Calculated properties

| compound | space group | system | experimental value | functional | remark | result |
|---|---|---|---|---|---|---|
| ordered Cd0.2Zn0.8O | Imm2 | As incorporated on the O sublattice (next to 2 Cd and 2 Zn), 1 of 15 replaced | - | evGW0@r2SCAN | doubtful | calculated maximum gap around the Fermi energy 0.921 eV; calculated energy of the lowest unoccupied state relative to the highest occupied state 0.921 eV |
| Sc2CdSe4 | I4_1/amd | - | - | TASK | - | calculated maximum gap around the Fermi energy 1.410 eV; calculated energy of the lowest unoccupied state relative to the highest occupied state 1.410 eV |
| BaCaBiBr | R-3m | neutral Br vacancy, supercell of 32 atoms | - | HSE06 | - | calculated maximum gap around the Fermi energy 1.913 eV; calculated energy of the lowest unoccupied state relative to the highest occupied state 0.000 eV |
| Ca2AlTaO6 | P2_1/c | N incorporated on the O sublattice (site 1 of 3), 1 of 24 replaced | - | r2SCAN | - | calculated maximum gap around the Fermi energy 2.792 eV; calculated energy of the lowest unoccupied state relative to the highest occupied state 1.166 eV |
| Sc2CF2 | P-3m1 | - | - | HISS | - | calculated maximum gap around the Fermi energy 2.264 eV; calculated energy of the lowest unoccupied state relative to the highest occupied state 2.264 eV |
| bromine nitrate | P2_12_12_1 | - | - | sX-LDA | - | calculated maximum gap around the Fermi energy 3.633 eV; calculated energy of the lowest unoccupied state relative to the highest occupied state 3.633 eV |
| CsMg2Cd2As3 | P-4m2 | - | - | PBEsol0 | - | calculated maximum gap around the Fermi energy 1.952 eV; calculated energy of the lowest unoccupied state relative to the highest occupied state 1.952 eV |
| Si2CN4 | Pc | Li incorporated on the Si sublattice, 1 of 8 replaced | - | r2SCAN | - | calculated maximum gap around the Fermi energy 3.960 eV; calculated energy of the lowest unoccupied state relative to the highest occupied state 0.487 eV |
| HfV2WO10 | P4 | - | - | DD-RSH-CAM | - | calculated maximum gap around the Fermi energy 3.492 eV; calculated energy of the lowest unoccupied state relative to the highest occupied state 3.492 eV |
| MgBi2O6 | P42/mnm | Cr substituting for Bi, 1 in 8 | undoped MgBi2O6 (P42/mnm): optical gap = 1.61 eV (diffuse reflectance) | HSE06 | - | calculated maximum gap around the Fermi energy 1.215 eV; calculated energy of the lowest unoccupied state relative to the highest occupied state 1.215 eV; total spin moment ms of the cell 1 Bohr magnetons; largest on-site spin moment 0.980 Bohr magnetons |
| zinc telluride | P6_422 | Ge incorporated on the Te sublattice, 1 of 12 replaced | undoped ZnTe (F-43m): band gap = 2.39 eV (2 K) | HSE06 | - | calculated maximum gap around the Fermi energy 1.032 eV; calculated energy of the lowest unoccupied state relative to the highest occupied state 0.000 eV |
| Lu2Si2O7 | C2/m | - | optical gap = 7.15 eV (10 K, exciton peak in synchrotron VUV luminescence excitation) | optB86b-vdW | - | calculated maximum gap around the Fermi energy 4.696 eV; calculated energy of the lowest unoccupied state relative to the highest occupied state 4.696 eV |
| AgZn3InS5 | P1 | Cd incorporated on the Zn sublattice (site 1 of 6), 1 of 12 replaced | - | DD-RSH-CAM | - | calculated maximum gap around the Fermi energy 3.007 eV; calculated energy of the lowest unoccupied state relative to the highest occupied state 3.007 eV |
| Mg3Cd3S4Te2 | Pm | neutral antisite Cd on the Mg sublattice (site 1 of 3), supercell of 48 atoms | - | r2SCAN | - | calculated maximum gap around the Fermi energy 1.424 eV; calculated energy of the lowest unoccupied state relative to the highest occupied state 1.424 eV |
| In7GaTe3Se5 | P3m1 | neutral In vacancy (site 1 of 7), supercell of 48 atoms | - | HISS | - | calculated maximum gap around the Fermi energy 0.214 eV; calculated energy of the lowest unoccupied state relative to the highest occupied state 0.000 eV; largest on-site spin moment 0.124 Bohr magnetons |
| Zn3S2Se | Pm | - | - | HSE06 | - | calculated maximum gap around the Fermi energy 2.863 eV; calculated energy of the lowest unoccupied state relative to the highest occupied state 2.863 eV |
| ordered AlAs0.875Sb0.125 | Cm | - | - | HSE06 | - | calculated maximum gap around the Fermi energy 1.710 eV; calculated energy of the lowest unoccupied state relative to the highest occupied state 1.710 eV |
| InGa3TeSe3 | P1 | - | - | r2SCAN+D3(BJ)+SOC | - | calculated maximum gap around the Fermi energy 0.860 eV; calculated energy of the lowest unoccupied state relative to the highest occupied state 0.860 eV |
| AgSbS2 | P-1 | Mn substituting for Ag (2-fold site), 1 in 8 | undoped AgSbS2 (phase not stated): band gap = 1.73 eV | WC | doubtful | calculated maximum gap around the Fermi energy 0.352 eV |
| K2TaNbO6 | Imm2 | - | KTa0.5Nb0.5O3 (alloy): band gap = 3.6 eV | HSE06 | - | calculated maximum gap around the Fermi energy 3.445 eV; calculated energy of the lowest unoccupied state relative to the highest occupied state 3.445 eV |
| Ga4Al2As5Sb | P1 | Se incorporated on the As sublattice (site 2 of 5), 1 of 10 replaced | - | LDA | - | calculated maximum gap around the Fermi energy 0.204 eV; calculated energy of the lowest unoccupied state relative to the highest occupied state 0.000 eV |
| LiYS2 | I4_1/amd | neutral antisite Li on the Y sublattice, supercell of 32 atoms | - | EV93 | doubtful: the moment doesn't fit the electron count, so bands are partly filled on this k-mesh | calculated maximum gap around the Fermi energy 2.534 eV; calculated energy of the lowest unoccupied state relative to the highest occupied state 0.000 eV |
| beta-TaNO | P21/c | - | band gap = 2.25 eV (powder, optical) | DSH | - | calculated maximum gap around the Fermi energy 3.442 eV; calculated energy of the lowest unoccupied state relative to the highest occupied state 3.442 eV |
| Fr2ZnTe2 | C2/c | neutral Te vacancy, supercell of 30 atoms | - | HSE06 | - | calculated maximum gap around the Fermi energy 1.709 eV; calculated energy of the lowest unoccupied state relative to the highest occupied state 1.709 eV |